Computed values

Calculations on V$_{4}$Ge$_{2}$C (space group Pbam) with r²SCAN yield an enthalpy of formation of -0.47 eV per atom.
Calculations on Ca$_{2}$Au$_{7}$Zn$_{12}$ (space group P$\bar{3}$) with r²SCAN yield an enthalpy of formation of -0.34 eV per atom.
Calculations on C14H13NO5 (space group P-1) with r2SCAN+rVV10 yield an enthalpy of formation of -0.29 eV per atom.
With r²SCAN, we obtain for La$_{4}$CoGe (space group C2/c) an enthalpy of formation of -0.34 eV per atom.
Calculations on TiRuSn (space group Pnma) with r²SCAN yield an enthalpy of formation of -0.41 eV per atom.
With r2SCAN+rVV10, we obtain for C16H13BrO2S (space group P-1) an enthalpy of formation of -0.08 eV per atom.
Calculations on Ti$_{3}$ZnC (space group Cmcm) with r²SCAN yield an enthalpy of formation of -0.57 eV per atom.
With r²SCAN, we obtain for LaMg$_{2}$GeSi (space group I4mm) an enthalpy of formation of -0.56 eV per atom.
With r²SCAN, we obtain for Ba$_{2}$La$_{3}$Sn$_{4}$ (space group P2$_{1}$/c) an enthalpy of formation of -0.90 eV per atom.
Calculations on Cs$_{6}$Po$_{2}$Se (space group Immm) with r2SCAN+rVV10 yield an enthalpy of formation of -1.17 eV per atom.
With r²SCAN, we obtain for BaAsTeO$_{6}$ (space group P312) an enthalpy of formation of -1.64 eV per atom.
Calculations on Rh4Pd2Sn2B (space group I4/mmm) with r²SCAN yield an enthalpy of formation of -0.42 eV per atom.
With r²SCAN, we obtain for Zr$_{3}$MnIr$_{2}$ (space group P4/mmm) an enthalpy of formation of -0.62 eV per atom.
Experimentally, V2AlC (P63/mmc) has a formation enthalpy of -188.3 kJ/mol (298 K, from measured equilibrium temperature). Calculations on V$_{2}$AlC (space group R3m) with r²SCAN yield an enthalpy of formation of -0.57 eV per atom.
Calculations on Pd$_{8}$AuSi$_{2}$ (space group P1) with r²SCAN yield an enthalpy of formation of -0.40 eV per atom.
With r²SCAN, we obtain for CaCu$_{2}$GaAl (space group P4/nmm) an enthalpy of formation of -0.28 eV per atom.
With r2SCAN+U, we obtain for Na3CoF6 (space group P21/c) an enthalpy of formation of -2.71 eV per atom.
With r²SCAN, we obtain for Ba$_{2}$PdAg$_{2}$ (space group C2/m) an enthalpy of formation of -0.38 eV per atom.
Calculations on SrRh$_{6}$Sn$_{3}$Si (space group P$\bar{6}$m2) with r²SCAN yield an enthalpy of formation of -0.64 eV per atom.
Calculations on La$_{2}$Ni$_{9}$Al$_{16}$ (space group Immm) with r²SCAN yield an enthalpy of formation of -0.61 eV per atom.
With r²SCAN, we obtain for CoAlGe (space group P4/nmm) an enthalpy of formation of -0.26 eV per atom.
With r²SCAN, we obtain for RhSi64 (space group P-43m) an enthalpy of formation of 0.01 eV per atom.
With r²SCAN, we obtain for BaRh$_{2}$Si$_{2}$ (space group P2$_{1}$/c) an enthalpy of formation of -0.96 eV per atom.
With r²SCAN, we obtain for LaNi$_{5}$Zn$_{7}$ (space group Imm2) an enthalpy of formation of -0.26 eV per atom.
With r²SCAN, we obtain for SrAu$_{2}$In$_{4}$ (space group Cmmm) an enthalpy of formation of -0.43 eV per atom.
With r2SCAN+rVV10, we obtain for C$_{12}$H$_{8}$MnN$_{6}$O$_{5}$ (space group P$\bar{1}$) an enthalpy of formation of -0.34 eV per atom.
With r²SCAN, we obtain for SbO(PO$_{4}$) (space group Fddd) an enthalpy of formation of -1.89 eV per atom.
With r²SCAN, we obtain for SrZn$_{6}$Ga$_{2}$ (space group P4/mmm) an enthalpy of formation of -0.20 eV per atom.
Calculations on Y3RhTe (space group P21/m) with r2SCAN+rVV10 yield an enthalpy of formation of -0.91 eV per atom.
With r2SCAN+rVV10, we obtain for CsNpBr$_{4}$ (space group Cmcm) an enthalpy of formation of -1.93 eV per atom.
With r²SCAN, we obtain for ordered Ag$_{2}$Te$_{0.5}$S$_{0.5}$ (space group C2/c) an enthalpy of formation of -0.06 eV per atom.
Calculations on ScRuSn (space group Cmcm) with r²SCAN yield an enthalpy of formation of -0.56 eV per atom.